Computed values

formula & space group & system & experimental value & functional & remark & result \\
\hline
trigonal Hf$_{3}$Fe$_{6}$Sn$_{2}$C (hafnium iron tin carbide) & P$\bar{3}$m1, trigonal & - & - & revPBE & doubtful: it includes the strain energy of another functional's geometry & formation energy 0.3 eV/atom \\
hexagonal Ni-Cu compound NiCu$_{3}$ & P$\bar{6}$m2, hexagonal & - & - & optB88-vdW & - & density of states within about 0.2 eV of the Fermi level 0.487 states/eV per atom; mean Fermi velocity 5.707 10⁵ m/s \\
AgGaSSe & Cc & - & AgGaSSe (alloy, I-42d): band gap = 2.33 eV (nanostructure, UV-vis absorption edge extrapolation) & PBEsol0 & - & calculated band gap 2.3 eV \\
tetragonal BaK$_{3}$Se$_{2}$I & P4/mmm, tetragonal & at the lattice parameters of K$_{3}$BaSe$_{2}$Br & - & SCAN & - & calculated smallest direct gap 1.277 eV \\
rhombohedral CaTi$_{4}$S$_{8}$ (calcium titanium sulfide) & R$\bar{3}$m, rhombohedral & - & - & PBE & - & formation energy -1.5 eV/atom \\
c-hafnium dioxide & - & - & HfO2 (phase not stated): formation enthalpy = -1120 kJ/mol (298 K) & PBE & - & formation energy -3.4 eV/atom \\
trigonal ordered AlAs$_{0.5}$Sb$_{0.5}$ & P3m1, trigonal & - & - & WC & - & elastic constant C13 30.37 GPa; elastic constant C33 125.5 GPa; elastic constant C44 25.81 GPa; Poisson's ratio (Hill average) 0.274; Vickers hardness (empirical estimate) 4.836 GPa; longitudinal speed of sound in a polycrystal 5.109 km/s \\
rhombohedral ScCu$_{3}$Se$_{3}$ (scandium copper selenide) & R$\bar{3}$, rhombohedral & ε$_{biax}$ = -1.5% in the (0001) plane & - & vdW-DF-cx & - & energy relative to the unstrained cell 3.126 meV/atom; mean in-plane stress, positive in tension -1.878 GPa \\
SnSiO4 & P21/c & +2.4% biaxial strain in the (001) plane & - & rigid-ion Morse (force field) & - & energy relative to the unstrained cell 14.52 meV/atom; mean in-plane stress, positive in tension 8.664 GPa \\
MoS$_{2}$ (molybdenum(IV) sulfide) & - & nanosheet & - & r2SCAN+rVV10+SOC & - & formation energy -1.0 eV/atom \\
zincblende cuprous chloride & F$\bar{4}$3m, cubic & - & band gap = 3.4 eV (direct) & LDA & - & calculated band gap 0.3 eV \\
rhombohedral ordered Cd$_{0.5}$Hg$_{0.5}$Se$_{0.5}$Te$_{0.5}$ & R3m, rhombohedral & - & - & PBE & - & lowest optical phonon at the zone centre (negative if imaginary) 25.65 cm⁻¹ \\
orthorhombic ZrSi$_{3}$C$_{4}$ & Pmm2, orthorhombic & at the lattice parameters of GeSi$_{3}$C$_{4}$ & - & vdW-DF & - & calculated band gap 0.0 eV \\
orthorhombic Au-Ag-Sn compound AuAgSn$_{8}$ & C222, orthorhombic & ε$_{biax}$ = +0.75% in the (001) plane & - & PBEsol & - & volume 25 Å³/atom \\
cubic Ba$_{2}$NiVO$_{6}$ (barium nickel vanadium oxide) & Fm$\bar{3}$m, cubic & - & - & PBE+U & - & volume 13 Å³/atom \\
hexagonal WP (tungsten monophosphide) & P$\bar{6}$m2, hexagonal & - & - & PET-OMAD-S (machine-learned potential) & without LO-TO splitting & highest zone-center phonon 405 cm-1 \\
Nb2CSi & R-3m & - & - & PET-OMAD-S (machine-learned potential) & - & lowest optical phonon at the zone centre (negative if imaginary) 150.4 cm⁻¹ \\
tetragonal La-Ir-In compound La$_{2}$IrIn$_{8}$ & P4/mmm, tetragonal & ε$_{biax}$ = +1.2% in the (001) plane & unstrained La2IrIn8 (P4/mmm): volume = 24.79 Å³/atom (293 K, diffraction) & r2SCAN & - & volume 26 Å³/atom \\
cubic IrCu$_{3}$N (iridium copper nitride) & Pm$\bar{3}$m, cubic & - & - & PBEsol & - & formation energy 0.5 eV/atom \\
Cu2In2S3Se & C2 & +0.5% uniaxial strain along [010] & - & PET-OMAD-S+D3(BJ) (machine-learned potential) & - & volume 21 Å³/atom \\
Zn2SiGeN4 & Pc & - & - & HSE06@PBE & - & calculated band gap 4.2 eV \\
monoclinic HfTiCN & Cm, monoclinic & - & - & r2SCAN & - & lattice constant a 10.44 Å; lattice constant b 3.158 Å; lattice constant c 5.430 Å; density 9.522 g/cm³; mean distance to the nearest neighbour 2.171 Å; β of the conventional cell 100.5 ° \\
tetragonal Ag-In-Pb compound Ag$_{6}$InPb & P4/mmm, tetragonal & - & - & PBEsol & - & formation energy 0.0 eV/atom \\
trigonal Co-Ni-Al compound CoNiAl & P3m1, trigonal & - & - & PBEsol & - & density of states within about 0.2 eV of the Fermi level 1.069 states/eV per atom; mean Fermi velocity 2.116 10⁵ m/s; spin polarisation near the Fermi level -35.89 %; largest spin moment on one atom 1.084 μB \\